How well do first-principles methods describe C14H18F2N6O6 (P-1)?

Volume: measured: 9.21 Å³/atom (100 K, diffraction) | calculated: r2SCAN+rVV10 8.72 Å³/atom